According to PBE, ZrGeTe4 in Cmc21 has a volume of 32.0 Å³/atom. When it is measured, the volume is 29.04 Å³/atom (150 K, diffraction).

At the rev-vdW-DF2 level, ordered PtS<sub>0.5</sub>Se<sub>1.5</sub> in P2/m shows a volume of 20.5 Å³/atom.

According to r2SCAN+D3(BJ), Hg<sub>3</sub>BiSbS<sub>2</sub>Cl<sub>8</sub> in Cm has a volume of 26.6 Å³/atom.

At the r2SCAN level, TiMoC in I-4m2 shows a volume of 12.9 Å³/atom.

According to LDA, BiSbSeTe<sub>2</sub> in R3m has a volume of 30.0 Å³/atom.

According to PBE, Mg3F2Br4 in I4/mmm has a volume of 26.1 Å³/atom.

According to PBE+D3(BJ), In<sub>3</sub>Ga<sub>3</sub>Se<sub>5</sub>Te in Cm has a volume of 27.8 Å³/atom.

According to PBEsol, Ag<sub>2</sub>CoSn in P4/nmm has a volume of 16.0 Å³/atom.

According to PET-OMat-S (machine-learned potential), WAu<sub>7</sub> in Im-3m has a volume of 17.8 Å³/atom.

At the PET-OMat-S (machine-learned potential) level, PdNiGeSi in P21/m shows a volume of 14.5 Å³/atom.

At the r2SCAN level, ordered Rb<sub>0.5</sub>K<sub>0.5</sub>Ba<sub>3</sub> in P-6m2 shows a volume of 70.9 Å³/atom.

According to rigid-ion Morse (force field), ordered BaSi<sub>0.25</sub>Ge<sub>0.75</sub>O<sub>3</sub> in P1 has a volume of 17.3 Å³/atom.

According to PBEsol, SrPbZrRuO<sub>6</sub> in I-4 has a volume of 12.9 Å³/atom.

At the r2SCAN level, WC in Fm-3m shows a volume of 10.4 Å³/atom. In experiments on WC (P-6m2), the volume is 10.32 Å³/atom (diffraction).

According to PBEsol, Cu<sub>3</sub>Al<sub>2</sub>InO<sub>6</sub> in C2/m has a volume of 11.1 Å³/atom.

At the r2SCAN level, Hf2Pt5NiSi8 in Pm shows a volume of 15.8 Å³/atom.

According to LDA, Mg2SeTe in P-6m2 has a volume of 22.8 Å³/atom.

At the PBEsol level, Hg<sub>3</sub>SeTe<sub>2</sub> in I-4m2 shows a volume of 32.8 Å³/atom.

According to PBE, Ag<sub>3</sub>In in C2/m has a volume of 19.4 Å³/atom. In the lab, Ag3In (Pm-3m) shows a volume of 17.79 Å³/atom (diffraction).

At the PET-OMAD-S (machine-learned potential) level, Al<sub>6</sub>AsNSb<sub>4</sub> in P3m1 shows a volume of 24.6 Å³/atom.

At the r2SCAN level, orthorhombic perovskite MgGeO<sub>3</sub> shows a volume of 9.2 Å³/atom. In the lab, MgGeO3 (C2/c) shows a volume of 10.88 Å³/atom (293 K, diffraction).

At the PET-OMat-S (machine-learned potential) level, CaMg in R-3m shows a volume of 32.6 Å³/atom.

According to Stillinger-Weber (force field), ordered Zn<sub>0.5</sub>Cd<sub>0.5</sub>S in Cm has a volume of 22.2 Å³/atom.

At the rev-vdW-DF2 level, CdI2-type FeBr<sub>2</sub> in P-3m1 shows a volume of 24.2 Å³/atom. In experiments on it, the volume is 25.63 Å³/atom (293 K, diffraction).